β-GaS [P63/mmc] was studied in rev-vdW-DF2, where its elastic constant C33 equals 40.04 GPa, its elastic constant C44 equals 9.42 GPa and its isotropic Poisson ratio (VRH) equals 0.246. As measured, it has a C33 of 36 GPa and a C44 of 9.8 GPa (Brillouin scattering by Polian et al.).
wurtzite CdTe [P63mc] was studied in PBE+D3, where its elastic constant C33 equals 60.55 GPa, its elastic constant C44 equals 8.05 GPa, its isotropic Poisson ratio (VRH) equals 0.387, its longitudinal acoustic velocity (polycrystalline average) equals 2.984 km/s, its transverse sound velocity vt of the polycrystalline aggregate equals 1.279 km/s and its Debye temperature (elastic) equals 131.6 K. Measurements on CdTe (F-43m) find a Poisson's ratio of 0.4 and a Debye temperature of 160.8 K (from elastic constants, limit T to 0 K). Measurements on CdTe (zincblende, F-43m) find a longitudinal speed of sound of 3.35 km/s and a transverse speed of sound of 1.7 km/s (300 K).
ZrSSe [#156] was studied in PBE+D3(BJ), where its elastic constant C33 equals 49.26 GPa and its elastic constant C44 equals 14.00 GPa.
Janus SnSSe [P3m1] was studied in PBE+D3(BJ), where its elastic constant C33 equals 31.66 GPa and its elastic constant C44 equals 11.21 GPa.
Within DFT (PBEsol), t-selenium is found to have an elastic constant C33 of 103.1 GPa, an elastic constant C44 of 38.26 GPa, an isotropic Poisson ratio (VRH) of 0.226, a longitudinal acoustic velocity (polycrystalline average) of 3.178 km/s, a transverse sound velocity vt of the polycrystalline aggregate of 1.892 km/s and a Debye temperature (elastic) of 216.0 K. Experiment gives it a C33 of 83.6 GPa (at room temperature, on a single crystal), a C44 of 14.9 GPa (hexagonal, single crystal, 300 K), a Poisson's ratio of 0.27, a longitudinal speed of sound of 3350 m/s (293 K) and a Debye temperature of 145 K (hexagonal, 300 K). Experiment gives Se (amorphous) a transverse speed of sound of 0.96 km/s (290 K).
Within rev-vdW-DF2, WO2 (tungsten dioxide) [#160] is found to have an elastic constant C33 of 54.82 GPa and an elastic constant C44 of 12.33 GPa.
hexagonal WO3 [P6/mmm] was studied in DFT (PBE), where its elastic constant C33 equals 586.4 GPa, its elastic constant C44 equals 57.49 GPa, its isotropic Poisson ratio (VRH) equals 0.241, its longitudinal acoustic velocity (polycrystalline average) equals 7.269 km/s, its transverse sound velocity vt of the polycrystalline aggregate equals 4.247 km/s and its Debye temperature (elastic) equals 564.8 K. Experimentally, WO3 (phase not stated) has a Debye temperature of 380 K (1 to 55 K, calorimetric, heat capacity).
BaSrZr2O6 [P4/mmm] was studied in DFT (PBEsol), where its elastic constant C33 equals 331.8 GPa and its elastic constant C44 equals 77.52 GPa.
Tl2TiF6 [#164] was studied in DFT (PBE), where its elastic constant C33 equals 28.35 GPa, its elastic constant C44 equals 3.60 GPa, its isotropic Poisson ratio (VRH) equals 0.398 and its longitudinal acoustic velocity (polycrystalline average) equals 2.207 km/s.
Within PBE+D3(BJ), WReS3Te [#156] is found to have an elastic constant C33 of 68.11 GPa, an elastic constant C44 of 18.16 GPa and an isotropic Poisson ratio (VRH) of 0.227.
Within DFT (PBEsol), 2H-gallium(III) phosphide is found to have an elastic constant C33 of 189.4 GPa, an elastic constant C44 of 42.61 GPa, an isotropic Poisson ratio (VRH) of 0.243, a Vickers hardness (empirical model) of 7.943 GPa, a longitudinal acoustic velocity (polycrystalline average) of 6.096 km/s and a transverse sound velocity vt of the polycrystalline aggregate of 3.553 km/s. When GaP (F-43m) is measured, the Poisson's ratio is 0.305 (298 K), the longitudinal speed of sound is 6.32 km/s (298 K) and the transverse speed of sound is 3.75 km/s. When GaP (zincblende, F-43m) is measured, the Knoop hardness is 945 kgf/mm².
InGaAlAs3 [#156] was studied in DFT (PBEsol), where its elastic constant C33 equals 129.6 GPa, its elastic constant C44 equals 30.87 GPa, its isotropic Poisson ratio (VRH) equals 0.271, its Vickers hardness (empirical model) equals 5.287 GPa, its longitudinal acoustic velocity (polycrystalline average) equals 4.758 km/s and its transverse sound velocity vt of the polycrystalline aggregate equals 2.668 km/s.
CdZnS2 [#160] was studied in PBEsol+D3, where its elastic constant C33 equals 131.4 GPa, its elastic constant C44 equals 20.91 GPa, its isotropic Poisson ratio (VRH) equals 0.362, its longitudinal acoustic velocity (polycrystalline average) equals 4.829 km/s, its transverse sound velocity vt of the polycrystalline aggregate equals 2.243 km/s and its Debye temperature (elastic) equals 270.1 K.
Within DFT-LDA, WS2 (tungsten disulphide) [#194] (on the lattice of WSe2) is found to have an elastic constant C33 of 7.57 GPa, an elastic constant C44 of 10.66 GPa and an isotropic Poisson ratio (VRH) of 0.133.
Within DFT (PBE), InGa2P3 [P3m1] is found to have an elastic constant C33 of 146.8 GPa, an elastic constant C44 of 37.38 GPa, an isotropic Poisson ratio (VRH) of 0.247, a Vickers hardness (empirical model) of 6.350 GPa, a longitudinal acoustic velocity (polycrystalline average) of 5.431 km/s and a transverse sound velocity vt of the polycrystalline aggregate of 3.150 km/s.
CdSnS2 [R-3m] was studied in DFT (PBE), where its elastic constant C33 equals 86.98 GPa, its elastic constant C44 equals 29.40 GPa, its isotropic Poisson ratio (VRH) equals 0.313, its longitudinal acoustic velocity (polycrystalline average) equals 4.302 km/s, its transverse sound velocity vt of the polycrystalline aggregate equals 2.245 km/s and its Debye temperature (elastic) equals 262.3 K.
Ga3AlSb4 [#115] was studied in DFT (PBEsol), where its elastic constant C33 equals 81.16 GPa, its elastic constant C44 equals 38.67 GPa, its isotropic Poisson ratio (VRH) equals 0.255, its Vickers hardness (empirical model) equals 4.652 GPa, its longitudinal acoustic velocity (polycrystalline average) equals 4.230 km/s and its transverse sound velocity vt of the polycrystalline aggregate equals 2.426 km/s.
Within GFN1-xTB (tight binding), SiGe [P3m1] is found to have an elastic constant C33 of 143.8 GPa, an elastic constant C44 of 35.26 GPa, an isotropic Poisson ratio (VRH) of 0.280, a Vickers hardness (empirical model) of 6.030 GPa, a longitudinal acoustic velocity (polycrystalline average) of 6.006 km/s and a transverse sound velocity vt of the polycrystalline aggregate of 3.321 km/s.
Within DFT (PBEsol), Al4InN5 [#166] is found to have an elastic constant C33 of 585.3 GPa, an elastic constant C44 of 157.2 GPa, an isotropic Poisson ratio (VRH) of 0.204, a longitudinal acoustic velocity (polycrystalline average) of 9.481 km/s, a transverse sound velocity vt of the polycrystalline aggregate of 5.779 km/s and a Debye temperature (elastic) of 909.4 K.
Within r2SCAN meta-GGA, silver perrhenate scheelite is found to have an elastic constant C33 of 68.12 GPa, an elastic constant C44 of 11.97 GPa, an isotropic Poisson ratio (VRH) of 0.378, a longitudinal acoustic velocity (polycrystalline average) of 3.023 km/s, a transverse sound velocity vt of the polycrystalline aggregate of 1.337 km/s and a Debye temperature (elastic) of 186.8 K.
KLuSn2O6 [#123] was studied in DFT (PBEsol), where its elastic constant C33 equals 330.9 GPa and its elastic constant C44 equals 72.94 GPa.
hexagonal zinc(II) selenide was studied in DFT (PBE), where its elastic constant C33 equals 113.3 GPa, its elastic constant C44 equals 22.21 GPa, its isotropic Poisson ratio (VRH) equals 0.297, its longitudinal acoustic velocity (polycrystalline average) equals 4.269 km/s, its transverse sound velocity vt of the polycrystalline aggregate equals 2.293 km/s and its Debye temperature (elastic) equals 265.6 K. Experiment gives ZnSe (F-43m) a Poisson's ratio of 0.28 (polycrystal, CVD), a longitudinal speed of sound of 4.37 km/s, a transverse speed of sound of 2.46 km/s and a Debye temperature of 270 K (calorimetric, T to 0 limit, from fit to heat capacity data).
Mg2STe [#156] was studied in DFT (PBEsol), where its elastic constant C33 equals 64.71 GPa, its elastic constant C44 equals 11.99 GPa, its isotropic Poisson ratio (VRH) equals 0.358, its longitudinal acoustic velocity (polycrystalline average) equals 4.443 km/s, its transverse sound velocity vt of the polycrystalline aggregate equals 2.091 km/s and its Debye temperature (elastic) equals 232.2 K.
Within DFT-LDA, Sc2AlN3 [#164] is found to have an elastic constant C33 of 504.8 GPa, an elastic constant C44 of 156.7 GPa, an isotropic Poisson ratio (VRH) of 0.218, a longitudinal acoustic velocity (polycrystalline average) of 10.24 km/s, a transverse sound velocity vt of the polycrystalline aggregate of 6.154 km/s and a Debye temperature (elastic) of 940.6 K.
Within DFT (PBEsol), WS3 (tungsten trisulphide) [#130] is found to have an elastic constant C33 of 13.23 GPa, an elastic constant C44 of 4.60 GPa and an isotropic Poisson ratio (VRH) of 0.221.
Rb6BiAs [#123] was studied in DFT-LDA, where its elastic constant C33 equals 24.81 GPa, its elastic constant C44 equals 17.48 GPa, its isotropic Poisson ratio (VRH) equals 0.284, its longitudinal acoustic velocity (polycrystalline average) equals 2.715 km/s, its transverse sound velocity vt of the polycrystalline aggregate equals 1.491 km/s and its Debye temperature (elastic) equals 148.3 K.
MoSSe [P-3m1] was studied in GFN1-xTB (tight binding) (remark: doubtful: it relaxed to a cell whose proportions differ from the given one's by over 8%), where its elastic constant C33 equals 72.19 GPa, its elastic constant C44 equals 6.62 GPa and its isotropic Poisson ratio (VRH) equals 0.294.
Within DFT (PBE), In3AlO6 [#146] is found to have an elastic constant C33 of 229.2 GPa, an elastic constant C44 of 65.64 GPa, an isotropic Poisson ratio (VRH) of 0.307, a longitudinal acoustic velocity (polycrystalline average) of 6.328 km/s, a transverse sound velocity vt of the polycrystalline aggregate of 3.339 km/s and a Debye temperature (elastic) of 485.9 K.
CuBrI [#115] was studied in PBE+D3(BJ), where its elastic constant C33 equals 24.86 GPa and its elastic constant C44 equals 8.88 GPa.
Within DFT (PBE), Cd3S2Se [#156] is found to have an elastic constant C33 of 82.98 GPa, an elastic constant C44 of 14.00 GPa, an isotropic Poisson ratio (VRH) of 0.354, a longitudinal acoustic velocity (polycrystalline average) of 3.852 km/s, a transverse sound velocity vt of the polycrystalline aggregate of 1.831 km/s and a Debye temperature (elastic) of 203.7 K.
Within DFT (PBEsol), Li4NaF5 [#139] is found to have an elastic constant C33 of 121.4 GPa and an elastic constant C44 of 44.67 GPa.
Pb2SSe [R-3m] was studied in DFT (PBEsol), where its elastic constant C33 equals 81.17 GPa, its elastic constant C44 equals 49.22 GPa, its isotropic Poisson ratio (VRH) equals 0.266, its longitudinal acoustic velocity (polycrystalline average) equals 3.495 km/s, its transverse sound velocity vt of the polycrystalline aggregate equals 1.973 km/s and its Debye temperature (elastic) equals 217.7 K.